First-principles data

Calculations on BaAgInSn$_{2}$ [Imm2, orthorhombic] with LDA (VWN) yield a mean density of states in a window of roughly ±0.2 eV centred on E$_{F}$ of 0.342 states/eV per atom.

With PET-OMat-S (machine-learned potential), we obtain for La$_{2}$Ir$_{2}$Ag [Immm, orthorhombic] an E$_{f}$ of -0.6 eV/atom.

With GFN1-xTB (tight binding), we obtain for InGa$_{3}$Al$_{2}$As$_{6}$ [Pmm2, orthorhombic] a cell volume per atom of 23 Å3/atom.

Calculations on Pt$_{2}$CuGa [Pmmm, orthorhombic] with r²SCAN+SOC yield a cell volume per atom of 14 Å3/atom.

Calculations on monoclinic InGaAl₂Sb₃As [Cm, #8] with r²SCAN yield an E$_{f}$ of 0.0 eV/atom.

Calculations on zirconium oxide [P4$_{2}$/nmc, tetragonal] with r²SCAN yield a cell length a of 3.603 Å, a lattice parameter c of 5.226 Å, a mass density of 6.031 g/cm3 and a mean nearest-neighbour (NN) distance of zirconium for a coordination number of 4 of 2.077 Å. Measurements on ZrO2 (P42/nmc) find a = 3.599, c = 5.159 Å (powder X-ray diffraction) and a density of 6.1 g/cm³ (tetragonal, high-temperature form).

With rMS-RPBEl, we obtain for L21 TiNi$_{2}$Sn an E$_{f}$ of -0.5 eV/atom. In the lab, it shows a formation enthalpy of -187 kJ/mol (298 K, direct reaction calorimetry).

With SCAN+rVV10, we obtain for ScPd$_{2}$Zn$_{2}$ [P$\bar{3}$m1, trigonal] (remark: doubtful: the cell isn't fully relaxed) an E$_{f}$ of -0.6 eV/atom.